Pt2ZnSn (space group F-43m, no. 216), at 12 GPa
functional: DFT-PBEsol
electronic DOS in a window of about ±0.2 eV centered on the Fermi energy: 0.441 states/eV per atom
average Fermi velocity: 7.626 10⁵ m/s

Cu2TeBr2 (space group Pmmm)
functional: DFT (LDA)
electronic DOS in a window of about ±0.2 eV centered on the Fermi energy: 0.739 states/eV per atom

Ag2NiSn (space group P4/nmm)
functional: DFT (r2SCAN)
electronic DOS in a window of about ±0.2 eV centered on the Fermi energy: 0.423 states/eV per atom

PbCuH4 (space group P4/mmm, no. 123), same cell size and shape as PbCdH4
functional: DFT-PBEsol
electronic DOS in a window of about ±0.2 eV centered on the Fermi energy: 0.310 states/eV per atom

Zr2InBiTe2 (space group P-4m2)
functional: DFT (LDA)
remark: doubtful
electronic DOS in a window of about ±0.2 eV centered on the Fermi energy: 0.242 states/eV per atom

SbB3N4 (space group Pmm2, no. 25)
functional: GFN1-xTB (tight binding)
electronic DOS in a window of about ±0.2 eV centered on the Fermi energy: 0.317 states/eV per atom

WGeSi (space group I4mm, no. 107), (001) in-plane biaxial strain of +1.5%
functional: LAK
electronic DOS in a window of about ±0.2 eV centered on the Fermi energy: 0.082 states/eV per atom
energy difference ΔE with respect to the unstrained lattice: 9.283 meV/atom
mean in-plane stress (negative in compression): 6.790 GPa

PbTi2HfO6 (space group P4/mmm)
functional: LAK
electronic DOS in a window of about ±0.2 eV centered on the Fermi energy: 0.286 states/eV per atom

Mo6RuNi (space group Pm-3, no. 200), uniaxial strain ε = -4.5% along [001]
functional: SCAN
electronic DOS in a window of about ±0.2 eV centered on the Fermi energy: 1.094 states/eV per atom

Ag5NiSn2 (space group Pmm2, no. 25), uniaxially strained by +2.4% along [001], zero transverse strain
functional: DFT (LDA)
electronic DOS in a window of about ±0.2 eV centered on the Fermi energy: 0.334 states/eV per atom
energy difference ΔE with respect to the unstrained lattice: 4.534 meV/atom
longitudinal stress in uniaxial tension (+) or compression (−): 3.417 GPa

CdCrSe2 (space group R3m, no. 160)
functional: DFT-PBEsol
electronic DOS in a window of about ±0.2 eV centered on the Fermi energy: 0.524 states/eV per atom
average Fermi velocity: 2.958 10⁵ m/s
spin polarization ratio near the Fermi energy: 100 %
maximum site-projected spin moment: 3.580 μ_B

B11 ZrAg, (100) in-plane biaxial strain of -0.5%
functional: DFT (LDA)
electronic DOS in a window of about ±0.2 eV centered on the Fermi energy: 0.554 states/eV per atom
average Fermi velocity: 5.024 10⁵ m/s
energy difference ΔE with respect to the unstrained lattice: 0.428 meV/atom
mean in-plane stress (negative in compression): -0.739 GPa

Ti2NbTa2C5 (space group R3m, no. 160), (10-10) in-plane biaxial strain of -0.5%
functional: revPBE
electronic DOS in a window of about ±0.2 eV centered on the Fermi energy: 0.305 states/eV per atom

Mo2N (dimolybdenum nitride) (space group R-3m, no. 166)
functional: LAK
electronic DOS in a window of about ±0.2 eV centered on the Fermi energy: 0.540 states/eV per atom
average Fermi velocity: 3.843 10⁵ m/s

Ca2CuO2Br2, sheet, isotropic in-plane strain of +0.8%
functional: DFT (LDA)
electronic DOS in a window of about ±0.2 eV centered on the Fermi energy: 0.134 states/eV per atom
energy difference ΔE with respect to the unstrained lattice: 1.714 meV/atom
mean normal membrane stress (tension positive): 1.552 N/m

Cu2Sb2Se5 (space group P-3m1, no. 164)
functional: r2SCAN+rVV10
remark: doubtful
electronic DOS in a window of about ±0.2 eV centered on the Fermi energy: 0.574 states/eV per atom

Cd3S2Te (space group I4/mmm)
functional: r2SCAN+rVV10
electronic DOS in a window of about ±0.2 eV centered on the Fermi energy: 0.098 states/eV per atom

beta-nickel monoaluminide
functional: RPBE
electronic DOS in a window of about ±0.2 eV centered on the Fermi energy: 0.442 states/eV per atom
average Fermi velocity: 7.025 10⁵ m/s
polycrystalline shear modulus in the Voigt-Reuss-Hill approximation: 66.82 GPa
Hill Young's modulus E_H: 173.9 GPa
elastic modulus C11: 185.8 GPa
elastic modulus C12: 126.0 GPa
measured: shear modulus 71.5 GPa (polycrystal, 295 K), Young's modulus 190 GPa, C11 212 GPa, C12 143.2 GPa (B2)

Fe6PtCo (space group P4/mmm, no. 123), (110) in-plane biaxial strain of -1.5%
functional: DFT-PBEsol
electronic DOS in a window of about ±0.2 eV centered on the Fermi energy: 0.660 states/eV per atom
spin polarization ratio near the Fermi energy: -35.02 %
maximum site-projected spin moment: 2.670 μ_B
mean in-plane stress (negative in compression): -3.659 GPa

VNbC2 (space group R-3m, no. 166)
functional: DFT (LDA)
electronic DOS in a window of about ±0.2 eV centered on the Fermi energy: 0.511 states/eV per atom

SnVS3Se (space group P3m1, no. 156), at 6 GPa
functional: PBE+D3(BJ)
electronic DOS in a window of about ±0.2 eV centered on the Fermi energy: 0.448 states/eV per atom
spin polarization ratio near the Fermi energy: -45.81 %
maximum site-projected spin moment: 0.444 μ_B

Ag2Cu3Al5 (space group C2/m, no. 12), [001]–[010] shear strain: +6.75%
functional: DFT-PBEsol
electronic DOS in a window of about ±0.2 eV centered on the Fermi energy: 0.219 states/eV per atom
energy difference ΔE with respect to the unstrained lattice: 13.33 meV/atom
shear stress component: 4.098 GPa

KYAg8 (space group C2/m, no. 12), (001) in-plane biaxial strain of -4.5%
functional: DFT (r2SCAN)
electronic DOS in a window of about ±0.2 eV centered on the Fermi energy: 0.345 states/eV per atom

HfVSiGe (space group Pmm2, no. 25)
functional: DFT-PBE
electronic DOS in a window of about ±0.2 eV centered on the Fermi energy: 0.686 states/eV per atom